{"compound": "C1b SnPtMn", "system": "-1% biaxial strain in the (111) plane", "method": "GGA-PBEsol", "magnetic moment per atom [μB/atom]": 1.16, "experiment": "unstrained SnPtMn (C1b, F-43m): saturation moment per atom 1.14 μB"}
{"compound": "8H-zinc(II) sulfide", "system": "+1.6% biaxial strain in the (0001) plane", "method": "PET-OMAD-S (machine-learned potential)", "volume per atom [A^3/atom]": 19.7, "experiment": "unstrained ZnS (8-layer polytype, P63mc): volume 19.71 Å³/atom (diffraction)"}
{"compound": "Na4Br3Cl", "space_group": "Pm-3m", "method": "GGA-PBEsol", "calculated band gap Eg [eV]": 4.27}
{"compound": "Li2HfWO6", "space_group": "R3", "system": "-1.5% uniaxial strain along [0001]", "method": "GGA-PBE", "mean strain normal to the load axis [%]": 0.453}
{"compound": "NiAs-type platinum monobismuthide", "system": "at 1.5 GPa", "method": "rev-vdW-DF2", "volume per atom [A^3/atom]": 23.7, "experiment": "PtBi (P63/mmc) at ambient pressure: volume 22.13 Å³/atom (diffraction)"}
{"compound": "rhombohedral YFO (YFeO3)", "space_group": "R3c, no. 161", "method": "GGA-PBE", "remark": "doubtful", "harmonic mean of the directional hole effective masses [m_0]": 2.239}
{"compound": "rhombohedral ordered Cd0.2Hg0.8Te", "space_group": "R3m, no. 160", "method": "GGA-PBEsol", "a [Å]": 4.607, "unit-cell parameter c [Å]": 56.36, "mass per unit volume [g cm⁻³]": 7.467, "average distance from each atom to its closest neighbor [Å]": 2.819}
{"compound": "Au2PbP2", "space_group": "Cmcm", "system": "-1.5% biaxial strain in the (010) plane", "method": "GGA-PBE", "DOS near EF (about ±0.2 eV) [states/eV per atom]": 0.328, "strain energy Es [meV/atom]": 5.288, "⟨σ∥⟩ (tension positive) [GPa]": -2.718}
{"compound": "GeBi2Se2Te2", "system": "sheet", "method": "PW91", "calculated Eg (direct) [eV]": 0.603}
{"compound": "tetragonal NiNa2Cl4", "space_group": "I41/amd, no. 141", "system": "+4.5% biaxial strain in the (001) plane, other dimensions held", "method": "GGA-PBEsol", "largest on-site spin moment [Bohr magnetons]": 1.445, "strain energy Es [meV/atom]": 17.15, "⟨σ∥⟩ (tension positive) [GPa]": 2.317}
{"compound": "trigonal Ga3PAsSb", "space_group": "P3m1, no. 156", "method": "PET-MAD-S 1.6 (machine-learned potential)", "remark": "without LO-TO splitting", "highest optical phonon frequency at Γ [cm^-1]": 343}
{"compound": "Mn2STe", "space_group": "P3m1", "method": "GGA-PBEsol", "⟨vF⟩ [10⁵ m/s]": 3.297, "largest on-site spin moment [Bohr magnetons]": 3.793}
{"compound": "tetragonal NbZrO4", "space_group": "P-4m2, no. 115", "system": "+1.5% biaxial strain in the (001) plane", "method": "r²SCAN", "volume per atom [A^3/atom]": 11.2}
{"compound": "Ni3S4", "space_group": "Fd-3m", "system": "+3% uniaxial strain along [111]", "method": "rev-vdW-DF2", "calculated band gap Eg [eV]": 0.00}
{"compound": "4H-Si", "space_group": "P63/mmc", "system": "+1% biaxial strain in the (11-20) plane", "method": "CHGNet 0.3.0 (machine-learned potential)", "strain energy Es [meV/atom]": 1.387, "⟨σ∥⟩ (tension positive) [GPa]": 1.051}
{"compound": "monoclinic PdPt3Ge4", "space_group": "Pm, no. 6", "system": "-2% uniaxial strain along [010]", "method": "RPBE", "DOS near EF (about ±0.2 eV) [states/eV per atom]": 0.257}
{"compound": "Pb2SeTe", "space_group": "R-3m", "method": "HSE06@PBE", "calculated band gap Eg [eV]": 0.77, "experiment": "PbSe0.5Te0.5 (alloy, Fm-3m): band gap 0.3 eV (300 K, optical gap)"}
{"compound": "tetragonal NbO4", "space_group": "P4/mcc, no. 124", "method": "MACE-MPA-0 (machine-learned potential)", "volume per atom [A^3/atom]": 11.1}
{"compound": "hexagonal Ni6Si2Ge", "space_group": "P-6, no. 174", "method": "GGA-PBEsol", "volume per atom [A^3/atom]": 11.0}
{"compound": "NaYF4", "space_group": "R-3m", "method": "GGA-PBEsol", "enthalpy of formation [eV per atom]": -3.67, "experiment": "NaYF4 (alloy, P-6): formation enthalpy -2311 kJ/mol (298 K, oxide melt solution calorimetry)"}
{"compound": "PtNiGa2", "space_group": "P4/mmm", "method": "PET-OMat-S (machine-learned potential)", "elastic stiffness constant C11 [GPa]": 147.4, "elastic stiffness constant C12 [GPa]": 149.5, "elastic stiffness constant C13 [GPa]": 151.8, "elastic stiffness constant C33 [GPa]": 172.3, "elastic stiffness constant C44 [GPa]": 48.18}
{"compound": "tetragonal In3As2Sb", "space_group": "I-4m2, no. 119", "method": "r²SCAN", "volume per atom [A^3/atom]": 30.5}
{"compound": "GeSi3", "space_group": "Imm2", "system": "+1.5% biaxial strain in the (010) plane", "method": "r²SCAN", "remark": "without LO-TO splitting", "highest optical phonon frequency at Γ [cm^-1]": 492, "experiment": "Si0.75Ge0.25 (diamond-type random alloy, Fd-3m): highest zone-centre phonon 502 cm⁻¹ (film, 300 K, Raman scattering)"}
{"compound": "wurtzite GaN", "space_group": "P63mc", "method": "SevenNet-0+D3(BJ) (machine-learned potential)", "elastic stiffness constant C44 [GPa]": 76.21, "Poisson's ratio νH in the Hill approximation": 0.298, "calculated Vickers hardness (empirical relation) [GPa]": 13.17, "polycrystalline longitudinal elastic wave velocity vl [km s⁻¹]": 7.088, "polycrystalline transverse sound velocity [km s⁻¹]": 3.803, "Debye temperature (elastic) [K]": 559.7, "experiment": "C44 100.1 GPa (wurtzite, 0 K, through-thickness acoustic resonance), Poisson's ratio 0.183 (298 K), microindentation hardness 10.2 GPa (wurtzite), longitudinal speed of sound 7.799 km/s (single crystal, average of measured single-crystal elastic constants), transverse speed of sound 4.444 km/s (single crystal, average of measured single-crystal elastic constants), Debye temperature 600 K (wurtzite)"}
{"compound": "NbAlAs2Br2", "system": "free-standing 2D crystal, +1.6% biaxial strain in its plane", "method": "MACE-MPA-0+D3(BJ) (machine-learned potential)", "strain energy Es [meV/atom]": 1.711, "average in-plane stress (tensile positive) [N/m]": 0.423}
{"compound": "monoclinic Ga2InP3", "space_group": "Cm, no. 8", "system": "+1.5% uniaxial strain along [100]", "method": "LDA", "electron effective mass m* [m_0]": 0.10}
{"compound": "rhombohedral Mg2NaBO3F2", "space_group": "R32, no. 155", "system": "at 5 GPa", "method": "r²SCAN", "calculated band gap Eg [eV]": 5.09}
{"compound": "orthorhombic Hf2CaO5", "space_group": "Cmcm, no. 63", "system": "-1.5% biaxial strain in the (001) plane", "method": "r²SCAN", "harmonic mean of the directional hole effective masses [m_0]": 1.875, "strain energy Es [meV/atom]": 6.762, "⟨σ∥⟩ (tension positive) [GPa]": -4.838}
{"compound": "theta-Al2O3", "space_group": "C2/m", "system": "-3% biaxial strain in the (001) plane", "method": "HSE06@PBE", "calculated Eg (direct) [eV]": 7.187, "experiment": "unstrained Al2O3 (R-3c): band gap 8.8 eV"}
{"compound": "hexagonal TePBr", "space_group": "P-6m2, no. 187", "method": "PBE+D3(BJ)", "mass per unit volume [g cm⁻³]": 5.590, "average distance from each atom to its closest neighbor [Å]": 2.884, "a [Å]": 3.538, "unit-cell parameter c [Å]": 13.07, "⟨d⟩ from the Te site to its 6 NNs [Å]": 3.097}
{"compound": "FeZn5O6", "space_group": "Cm", "method": "MACE-MPA-0 (machine-learned potential)", "bulk modulus [GPa]": 125}
{"compound": "rhombohedral TaYS2", "space_group": "R-3m, no. 166", "method": "PET-OMAD-S (machine-learned potential)", "remark": "without LO-TO splitting", "highest optical phonon frequency at Γ [cm^-1]": 333}